DFT results

With r2SCAN+U, we obtain for trigonal Mo3Fe4O15 in P3 a bulk modulus of 50 GPa.
With r2SCAN+rVV10, we obtain for orthorhombic RhTiAs in Pnma a bulk modulus of 200 GPa.
Calculations on tetragonal Th2Ag2N2TeSe in P4/nmm with r²SCAN yield a bulk modulus of 79 GPa.
Calculations on hexagonal RuCrBa2O6 in P6_3mc with r²SCAN yield a bulk modulus of 125 GPa.
With r²SCAN, we obtain for trigonal Bi2O3 in P3 a bulk modulus of 18 GPa. When Bi2O3 (alpha, monoclinic, P21/c) is measured, the bulk modulus is 85.4 GPa (powder, 300 K, high-pressure synchrotron XRD).
With r2SCAN+rVV10, we obtain for rhombohedral ReHgCl6 in R3 a bulk modulus of 16 GPa.
With r2SCAN+U, we obtain for orthorhombic Tc4AuCu2CaO12 in Immm a bulk modulus of 223 GPa.
Calculations on cubic SnGa4AgSb3 in P-43m with r2SCAN+rVV10 yield a bulk modulus of 57 GPa.